We ran PET-OMat-S (machine-learned potential) on AlAg<sub>2</sub>Co (space group P3m1, #156) (+0.75% uniaxial strain along [11-20]) and found that its volume per atom is 15.4 Å³/atom. When VNbTa<sub>2</sub>O<sub>10</sub> (space group Pm, #6) (-1.5% uniaxial strain along [001]) is calculated with SevenNet-l3i5 (machine-learned potential), the volume per atom is 13.9 Å³/atom. We ran MEAM (force field) on Ni<sub>9</sub>Fe<sub>2</sub>Mn (space group Cmmm, #65) (+0.8% biaxial strain in the (001) plane) and found that its volume per atom is 11.3 Å³/atom. When Ni<sub>9</sub>Pt<sub>2</sub>Fe (space group P4/mmm, #123) is calculated with CHGNet 0.3.0 (machine-learned potential), the volume per atom is 11.7 Å³/atom. We ran PET-OMat-S+D3(BJ) (machine-learned potential) on ZnHgS<sub>2</sub> (space group P3m1, #156) (-2% uniaxial strain along [11-20]) and found that its volume per atom is 22.4 Å³/atom. When Zr<sub>2</sub>Ta<sub>2</sub>C<sub>3</sub>Si (space group R3m, #160) is calculated with GGA-PBE, the volume per atom is 13.6 Å³/atom. When Zn4ReGa (space group F-43m) is calculated with GGA-PBEsol, the volume per atom is 13.8 Å³/atom. We ran GGA-PBE on SnGe<sub>3</sub>O<sub>8</sub> (space group Pmmm, #47) (-1.5% biaxial strain in the (001) plane) and found that its volume per atom is 10.2 Å³/atom. When Zn<sub>4</sub>S<sub>3</sub>Se (space group P3m1, #156) is calculated with PET-MAD-S 1.6 (machine-learned potential), the volume per atom is 20.4 Å³/atom. Experimentally, unstrained LiCl (Fm-3m) has a volume of 17.00 Å³/atom (diffraction). We ran GGA-PBE on rock-salt LiCl (space group Fm-3m) (-1% biaxial strain in the (001) plane) and found that its volume per atom is 17.0 Å³/atom. We ran r²SCAN on AlW<sub>2</sub>Hf<sub>2</sub>C<sub>3</sub> (space group P-3m1, #164) (-3% biaxial strain in the (0001) plane) and found that its volume per atom is 12.7 Å³/atom. When Pb<sub>3</sub>STe<sub>2</sub> (space group I4/mmm, #139) (+1.6% biaxial strain in the (001) plane) is calculated with PET-OMat-S (machine-learned potential), the volume per atom is 33.7 Å³/atom. We ran revTPSS on Ti<sub>2</sub>Ta<sub>3</sub>C<sub>5</sub> (space group C2/m, #12) and found that its volume per atom is 10.7 Å³/atom. When MoHf<sub>2</sub>N<sub>3</sub> (space group P-3m1, #164) is calculated with r²SCAN, the volume per atom is 11.1 Å³/atom. Experiment gives Ag (Fm-3m) at ambient pressure a volume of 16.87 Å³/atom (diffraction). When Ag (space group Fm-3m) (at 6 GPa) is calculated with DFT-LDA, the volume per atom is 15.4 Å³/atom. When MoSiC<sub>2</sub> (space group P6<sub>3</sub>mc, #186) (at 5 GPa) is calculated with GGA-PBEsol, the volume per atom is 11.2 Å³/atom. In the lab, unstrained SnK5As3 (P21/c) shows a volume of 32.29 Å³/atom (293 K, diffraction). We ran PET-OMat-S (machine-learned potential) on SnK<sub>5</sub>As<sub>3</sub> (space group P2<sub>1</sub>/c, #14) (+1% biaxial strain in the (001) plane) and found that its volume per atom is 34.1 Å³/atom. We ran GGA-PBE on MoNb<sub>2</sub>Hf<sub>2</sub>C<sub>5</sub> (space group R-3m, #166) and found that its volume per atom is 11.6 Å³/atom. When Zr<sub>8</sub>C<sub>3</sub>N<sub>5</sub> (space group C2/m, #12) (C2/m order with 29% unlike pairs) is calculated with r2SCAN+rVV10, the volume per atom is 12.4 Å³/atom. When BaSrPb2O6 (space group Imm2) is calculated with MACE-MPA-0 (machine-learned potential), the volume per atom is 15.9 Å³/atom. When Zr<sub>2</sub>SrBaO<sub>6</sub> (space group Amm2, #38) (+1.6% biaxial strain in the (100) plane) is calculated with rigid-ion Morse (force field) (remark: doubtful), the volume per atom is 15.0 Å³/atom. Experimentally, SnBaS2 (P21/c) has a volume of 28.57 Å³/atom (diffraction). When SnBaS<sub>2</sub> (space group P2<sub>1</sub>/c, #14) is calculated with DFT-LDA, the volume per atom is 27.3 Å³/atom. In experiments on NbAgK2S4 (Fddd), the volume is 27.62 Å³/atom (diffraction). We ran r²SCAN on NbAgK<sub>2</sub>S<sub>4</sub> (space group Fddd, #70) and found that its volume per atom is 27.9 Å³/atom. When AlInP<sub>2</sub> (space group P-4m2, #115) is calculated with PET-OMAD-S+D3(BJ) (machine-learned potential), the volume per atom is 22.2 Å³/atom.